DFT results

Task: estimate the HSE result for arsenic on the tellurium site (next to 1 Be and 3 Zn) in BeZnTe2 [Pmn21] (site fraction 1/16).
Answer: computed largest energy gap near the Fermi level 2.334 eV and computed electronic gap between occupied and empty levels 0.000 eV

Q: What does SCAN0 give for Cd substituting for Sc in Sc2In2GaN5 [Immm] (1 in 6) (remark: doubtful: the moment doesn't fit the electron count, so bands are partly filled on this k-mesh)?
A: The computed largest energy gap near the Fermi level is 1.781 eV, the computed electronic gap between occupied and empty levels is 0.000 eV, the total spin magnetic moment of the cell is 0.750 Bohr magnetons and the maximum spin magnetic moment on a single atom is 0.157 Bohr magnetons.

Task: estimate the r²SCAN+rVV10 result for a neutral O vacancy (site 6 of 9) in La3YSc2O9 [Cm] (45-atom cell).
Answer: computed largest energy gap near the Fermi level 2.760 eV and computed electronic gap between occupied and empty levels 1.137 eV

Task: estimate the r²SCAN+D3(BJ) result for barium on the strontium site in Sr2AsI [R-3m] (site fraction 1/14).
Answer: computed largest energy gap near the Fermi level 1.750 eV and computed electronic gap between occupied and empty levels 1.750 eV

Q: What does HSE give for Cs3NaMo2O8 [P-3m1]?
A: The computed largest energy gap near the Fermi level is 6.029 eV and the computed electronic gap between occupied and empty levels is 6.029 eV.

Q: What does TASK give for a neutral Cd vacancy (site 3 of 3) in Cd3Zn2Se4Te [Cm] (30-atom cell) (remark: doubtful)?
A: The computed largest energy gap near the Fermi level is 1.371 eV.

Task: estimate the GGA-PBEsol result for potassium on the molybdenum site in scheelite-type CaMoO4 (site fraction 1/8).
Answer: computed largest energy gap near the Fermi level 1.633 eV and computed electronic gap between occupied and empty levels 0.000 eV
When undoped CaMoO4 (I41/a) is measured, the band gap is 3.87 eV (powder, optical band gap).

Task: estimate the HSE result for Cs2MoOCl5 [I4mm].
Answer: computed largest energy gap near the Fermi level 2.667 eV, computed electronic gap between occupied and empty levels 2.667 eV and maximum spin magnetic moment on a single atom 0.500 Bohr magnetons

Task: estimate the r²SCAN+SOC result for scandium on the calcium site in CaCdPH [P63mc] (site fraction 1/8).
Answer: computed largest energy gap near the Fermi level 1.208 eV and computed electronic gap between occupied and empty levels 0.000 eV

Task: estimate the HSE result for aluminum on the cadmium site (next to 3 S and 1 Se) in Cd6S4SeTe [R3] (site fraction 1/12).
Answer: computed largest energy gap near the Fermi level 1.312 eV and computed electronic gap between occupied and empty levels 0.000 eV

Q: What does r²SCAN give for KBiSSe [R3m]?
A: The computed largest energy gap near the Fermi level is 1.638 eV and the computed electronic gap between occupied and empty levels is 1.638 eV.

Q: What does GW (G0W0 from r²SCAN) give for rubidium on the cesium site in Cs2PdCl4 [P4/mmm] (with 12.5% rubidium)?
A: The computed largest energy gap near the Fermi level is 4.699 eV and the computed electronic gap between occupied and empty levels is 4.699 eV.

Q: What does HSE give for Ga4AlSb5 [I-4]?
A: The computed largest energy gap near the Fermi level is 1.032 eV and the computed electronic gap between occupied and empty levels is 1.032 eV.
In experiments on Al0.2Ga0.8Sb (alloy, F-43m), the band gap is 0.94 eV (300 K, cast ingot, p-type 8.6e17 to 2.8e18 cm-3, optical).

Q: What does r²SCAN+D3(BJ)-ATM give for Se substituting for O (2-fold site) in MgVO3 [Cmcm] (1 in 18)?
A: The computed largest energy gap near the Fermi level is 1.181 eV and the computed electronic gap between occupied and empty levels is 1.181 eV.

Task: estimate the HSE result for In substituting for Tl in Tl2TeCl2Br4 [C2/m] (1 in 8).
Answer: computed largest energy gap near the Fermi level 2.762 eV and computed electronic gap between occupied and empty levels 2.762 eV

Q: What does HSE give for Ir substituting for Ge in thortveitite-type Sc2Ge2O7 [C2/m] (1 in 6) (remark: doubtful: the cell isn't fully relaxed)?
A: The computed largest energy gap near the Fermi level is 2.436 eV, the computed electronic gap between occupied and empty levels is 2.436 eV, the total spin magnetic moment of the cell is 1 Bohr magnetons and the maximum spin magnetic moment on a single atom is 0.486 Bohr magnetons.

Q: What does HISS give for the neutral zinc self-interstitial in Cd4Zn3S4Se3 [R3m] (42-atom supercell) (remark: doubtful)?
A: The computed largest energy gap near the Fermi level is 1.024 eV.

Task: estimate the HISS result for Ga2Al9InP6Sb6 [P1] (near pair).
Answer: computed largest energy gap near the Fermi level 1.240 eV and computed electronic gap between occupied and empty levels 1.240 eV

Q: What does LDA+U+SOC give for K3DyV2O8 [P-3m1] (remark: not the ground state; doubtful)?
A: The computed largest energy gap near the Fermi level is 3.514 eV.

Task: estimate the HSEsol result for a neutral Te interstitial in MgHg6Te7 [Cm] (42-atom cell).
Answer: computed largest energy gap near the Fermi level 0.216 eV and computed electronic gap between occupied and empty levels 0.216 eV

Q: What does r²SCAN+D3(BJ) give for tin on the sulfur site (site 1 of 3) in AgCu2PS4 [Pmn21] (site fraction 1/16)?
A: The computed largest energy gap near the Fermi level is 0.401 eV and the computed electronic gap between occupied and empty levels is 0.079 eV.

Q: What does DD-RSH-CAM give for Hf3S5Te [P31m]?
A: The computed largest energy gap near the Fermi level is 1.562 eV and the computed electronic gap between occupied and empty levels is 1.562 eV.

Task: estimate the HSE result for bismuth on the tin site in In2SnTeO8 [Cmmm] (site fraction 1/4) (remark: doubtful).
Answer: computed largest energy gap near the Fermi level 1.368 eV

Q: What does r²SCAN+rVV10 give for gold on the germanium site in ilmenite-type ZnGeO3 [R-3] (site fraction 1/8) (remark: doubtful)?
A: The computed largest energy gap near the Fermi level is 1.099 eV.